Computed values

Formula; Symmetry; Case; experiment; Theory; Remark; Result
HfO₃Pd(112̄0) surface; R3̄; thickness t = 5.5 Å; -; DFT (r2SCAN); doubtful: the cells may differ in a second way, such as a distortion that only some of them made, so their differences needn't come from the stated change; ionization potential (IP) 6.12 eV
Li2TaNbO6; R3; Mg substituting for Li (site 1 of 2), 1 in 8; -; DFT-PBE; -; "cell length a 5.202 Å; lattice parameter c 13.98 Å; average bond length at the dopant site (6 nearest neighbors) 2.128 Å; relative change in volume per atom 0.635 %"
AsS₃SbY₄; P6̄m2; -; -; optB88-vdW; -; mean atomic volume 26.3 Å^3/atom
Ge₂MoSi₂W; Amm2; neutral W-on-Mo antisite defect, periodic cell with 36 atoms; -; DFT-PBE; -; density of states within about 0.4 eV of the Fermi energy 0.203 states/eV per atom
In2GaAs3; P3m1; (11-20) surface, 8.4 Å film; -; PBE+D3; -; theoretical smallest direct gap 1.113 eV
zinc-blende InSb(110) surface; -; thickness t = 4.7 Å; ionisation energy 4.77 eV (single crystal, (110) face, photoelectric threshold); DFT-PBE; -; ionization potential (IP) 4.81 eV
GeO₆SiSn; P1; -; -; DFT-PBE; -; "D_calc 3.823 g/cm³; mean distance to the closest neighbouring atom 1.715 Å; cell length a 4.997 Å; length of lattice vector b 5.280 Å; lattice parameter c 5.847 Å; mean Si–neighbor distance (4 nearest neighbors) 1.642 Å"
Sb₂SeSn₂Te₄(010) surface; Cm; thickness t = 12.2 Å; -; DFT-PBEsol; -; ionization potential (IP) 4.41 eV
AlGa₃InN₆Sc; Cm; -; -; DFT-PBEsol; -; energy of mixing ΔE_mix (reference states: In₂Ga₃AlN₆ and Sc₂Ga₃AlN₆, both in space group Cm) -8.306 meV atom⁻¹
BiSb₃Te₆; P1; neutral Te vacancy (site 2 of 6), periodic cell with 30 atoms; undoped BiSb3Te6 (alloy, R-3m): band gap 0.17 eV (FTIR absorption edge); PBE+D3(BJ); -; "theoretical maximum gap around the Fermi energy 0.251 eV; theoretical HOMO-LUMO gap 0.251 eV"
InN₆ScY₄; Cm; -; -; DFT (LDA); doubtful: it includes the strain energy of another functional's geometry; ΔE_f -1.79 eV/atom
NiPdSi₂; P2₁/m; Pt-for-Pd substitution, sublattice concentration 1/8; -; r²SCAN+rVV10+SOC; doubtful: it includes the strain energy of another functional's geometry; ΔE_sub -0.41 eV
CHf₂N₃Zr₂; R3m; Bi-for-Zr substitution (next to 3 C and 3 N), sublattice concentration 1/8; -; DFT-PBEsol; -; "cell length a 3.243 Å; lattice parameter c 31.79 Å; average bond length at the dopant site (6 nearest neighbors) 2.432 Å; relative change in volume per atom 2.127 %"
AsPt(112̄0) surface; P6₃/mmc; thickness t = 3.9 Å; -; DFT-PBE; doubtful: it includes the strain energy of another functional's geometry; surface formation energy 0.26 J/m^2
CrSe₄Ta₃Te₄; -; sheet; -; MACE-MPA-0 (machine-learned potential); not the ground state; ΔE_f -0.50 eV/atom
GeNiRuSi(100) surface; P2₁; thickness t = 14.0 Å; -; DFT-PBEsol; doubtful: it includes the strain energy of another functional's geometry; surface formation energy 1.81 J/m^2
SZn; -; (10-10) film, with a thickness of about 10 Å; -; hybrid DFT (HSE06); -; E_vac − E_CBM 3.10 eV
Ni₂S₂Tl(100) surface; I4/mmm; thickness t = 5.6 Å; -; DFT (r2SCAN); -; E_vac − E_F 4.68 eV
Al₃GaO₆; R3̄; neutral Al vacancy (site 2 of 2), 40-atom supercell, referenced to the pure elements; -; MACE-MPA-0 (machine-learned potential); -; ΔE_f 11.16 eV
Hf₂N₂Zr; R3̄m; -; -; DFT (LDA); -; density of states within about 0.4 eV of the Fermi energy 0.438 states/eV per atom
KInGa2; Fm-3m; -; -; MACE-MPA-0 (machine-learned potential); -; bulk elastic modulus 25 GPa
C₂K₂Pt(112̄0) surface; P3̄m1; thickness t = 10.2 Å; -; PET-OMat-S (machine-learned potential); -; surface formation energy 0.30 J/m^2
BrCl₃Na₄; Immm; Se-for-Cl substitution (site 1 of 2), 16.7% Se doping, -0.75% biaxial strain in the (100) plane; -; r²SCAN+rVV10; -; "theoretical maximum gap around the Fermi energy 3.363 eV; theoretical HOMO-LUMO gap 0.450 eV"
CaO₆SrTi₂; I4̄2m; neutral Ti-on-Sr antisite defect, periodic cell with 40 atoms; -; DFT-PBEsol; -; "average nearest-neighbor outward relaxation at the defect site -0.094 Å; displacement d_max of the most displaced host atom 0.441 Å"